Simulation summary

anatase (TiO$_{2}$) was studied in DFT-LDA, where its energy relative to the Pbca structure equals 3.93 meV/atom.

tetragonal AgGaS$_{2}$ was studied in GGA-PBEsol, where its volume equals 21.2 Å³ per atom. When it is measured, the volume is 21.15 Å³/atom (diffraction).

Within PBEsol+D3, rhombohedral ordered Mg$_{0.125}$Zn$_{0.875}$O (space group No. 160) is found to have a volume of 11.6 Å³ per atom.

Within GGA-PBEsol, monoclinic Sr$_{2}$RuNbO$_{6}$ (space group No. 12) ((001) in-plane biaxial strain of -0.8%) is found to have a density of states within about 0.2 eV of the Fermi level of 0.334 states/eV per atom, a spin polarisation near the Fermi level of -72.29 %, a largest spin moment on one atom of 0.745 μB, an energy relative to the unstrained cell of 1.378 meV/atom and a mean in-plane stress, positive in tension of -2.046 GPa.